First-principles data

We ran r²SCAN+D3(BJ) on α-As ([11-20] axis strained uniaxially by +3%) (remark: doubtful: the k-mesh, or the interpolation on it, may be too coarse) and found that its near-Fermi-level density of states (DOS, window half-width ≈ 0.2 eV) is 0.071 states/eV per atom.

When Pb3SnSe2Te2 (space group R3m) is calculated with PET-MAD-S 1.6 (machine-learned potential) (remark: without LO-TO splitting), the highest-frequency Γ mode without LO–TO splitting is 144 cm^-1.

We ran DFT-HSE06 on S2SnSr (space group Amm2, orthorhombic) (remark: doubtful: it includes the strain energy of another functional's geometry) and found that its formation energy is -1.32 eV/atom.

We ran DFT-PBEsol on Sc6InGaAl4N12 (space group Cm) and found that its formation energy is -1.38 eV/atom.

When CoTi2 (space group Fd-3m, cubic) is calculated with EAM (force field), the V/N is 15.6 A^3/atom.

We ran vdW-DF2 on ordered In0.4Ga0.6As (space group Cm, monoclinic) and found that its V/N is 28.5 A^3/atom.

We ran PET-MAD-S 1.6 (machine-learned potential) on ordered YTe0.5S0.5 (space group R3m, rhombohedral) and found that its V/N is 25.1 A^3/atom.

When C10H6O6 (space group C2/c, monoclinic) (under 3 GPa) is calculated with PET-OMAD-S+D3(BJ) (machine-learned potential), the V/N is 8.4 A^3/atom. When C10H6O6 (C2/c) at ambient pressure is measured, the volume is 10.47 Å³/atom (296 K, diffraction).